Computed values

At the TM level, Co₈Hf (I4/mmm) (spin-paired calculation) shows a mean density of states in a window of roughly ±0.4 eV centred on EF of 2.020 states/eV per atom.
According to BLYP, TiW₃Ta₂C₆ (P4mm) has a mean density of states in a window of roughly ±0.4 eV centred on EF of 0.414 states/eV per atom.
According to LDA, ordered Sn₁.₇₅Si₀.₂₅C (P3m1) has a mean density of states in a window of roughly ±0.4 eV centred on EF of 0.285 states/eV per atom.
According to r2SCAN+SOC, NbTi₃SiC₂ (Cmcm) has a mean density of states in a window of roughly ±0.4 eV centred on EF of 0.392 states/eV per atom.
At the r2SCAN level, ordered In₀.₇₅Al₀.₂₅Sb (C2/m) (C2/m-ordered, unlike-pair fraction 46%) shows a mean density of states in a window of roughly ±0.4 eV centred on EF of 0.521 states/eV per atom.
At the WC level, Cu3AuTe2 (I4132) shows a mean density of states in a window of roughly ±0.4 eV centred on EF of 0.241 states/eV per atom.
According to TPSS, MoV₂CrN₄ (P3m1) (P3m1-ordered, unlike-pair fraction 4%) has a mean density of states in a window of roughly ±0.4 eV centred on EF of 0.441 states/eV per atom.
At the vdW-DF-cx level, V2PtAuNi8 (P-4m2) shows a mean density of states in a window of roughly ±0.4 eV centred on EF of 1.024 states/eV per atom.
According to rev-vdW-DF2, Pt₄Zr₂HfGe₄ (Immm) (remark: doubtful: the average over energy may be far from the value at the Fermi level itself, and can even change the other way) has a mean density of states in a window of roughly ±0.4 eV centred on EF of 0.365 states/eV per atom.
According to r2SCAN, Hf₆NO (P-3) has a mean density of states in a window of roughly ±0.4 eV centred on EF of 0.479 states/eV per atom.
At the AM05 level, CuCo₂Ca₂ (Immm) (++− spin pattern) shows a mean density of states in a window of roughly ±0.4 eV centred on EF of 1.034 states/eV per atom, a spin polarization near the Fermi level of -15.19 %, a largest local spin magnetic moment μ_spin of 1.071 Bohr magnetons and an energy relative to the state initialized with parallel spins of -6.050 meV per Co atom.
According to HSE06, W5TiN6 (P3m1) has a mean density of states in a window of roughly ±0.4 eV centred on EF of 0.433 states/eV per atom.
At the LDA level, Mn16PbGe (C2/m) shows a mean density of states in a window of roughly ±0.4 eV centred on EF of 1.243 states/eV per atom.
According to r2SCAN, Cu₆GeO₈ (Fm-3m) (at 6 GPa) has a mean density of states in a window of roughly ±0.4 eV centred on EF of 0.414 states/eV per atom.
At the HISS+SOC level, Pd2AlSn (P21/c) shows a mean density of states in a window of roughly ±0.4 eV centred on EF of 0.218 states/eV per atom.
At the SG4 level, cubic PdSe₂ (at 2 GPa) shows a mean density of states in a window of roughly ±0.4 eV centred on EF of 0.553 states/eV per atom.
According to HISS, InGaSe2 (R-3m) has a mean density of states in a window of roughly ±0.4 eV centred on EF of 0.116 states/eV per atom.
At the HSE06 level, Cu₆Co₃TiZr₂ (Fmmm) shows a mean density of states in a window of roughly ±0.4 eV centred on EF of 0.273 states/eV per atom.
According to LDA, CoP₂ (Pa-3) has a mean density of states in a window of roughly ±0.4 eV centred on EF of 0.735 states/eV per atom.
According to PBEsol, NiPdScCd (P-43m) has a mean density of states in a window of roughly ±0.4 eV centred on EF of 0.564 states/eV per atom and an energy relative to the ordered F-43m structure of 22.42 meV/atom.
According to PBEsol, MnBa₂TeO₆ (P4/mmm) (P4/mmm-ordered, unlike-pair fraction 67%) has a mean density of states in a window of roughly ±0.4 eV centred on EF of 0.098 states/eV per atom, a spin polarization near the Fermi level of 40.38 %, a largest local spin magnetic moment μ_spin of 2.978 Bohr magnetons and an energy relative to the ordered Fm-3m structure of 8.206 meV/atom. As measured, MnBa2TeO6 (Fm-3m) has an ordered moment of 4.34 μB (for Mn, 2.1 K, neutron powder diffraction).
At the PBEsol level, Ga₂Cu₂SeTe₃ (Amm2) (remark: doubtful: it relaxed to a cell whose proportions differ from the given one's by over 8%) shows a mean density of states in a window of roughly ±0.4 eV centred on EF of 0.202 states/eV per atom and an energy relative to the ordered C2 structure of 57.66 meV/atom.
According to PBEsol, CoIr₅ (Amm2) (↑↑↓↓ spin order) has a mean density of states in a window of roughly ±0.4 eV centred on EF of 1.291 states/eV per atom and a largest local spin magnetic moment μ_spin of 1.100 Bohr magnetons.
At the PBEsol level, AlNi (Pmmn) shows a mean density of states in a window of roughly ±0.4 eV centred on EF of 0.452 states/eV per atom and an energy per atom referenced to the CsCl-type structure of 65.28 meV/atom.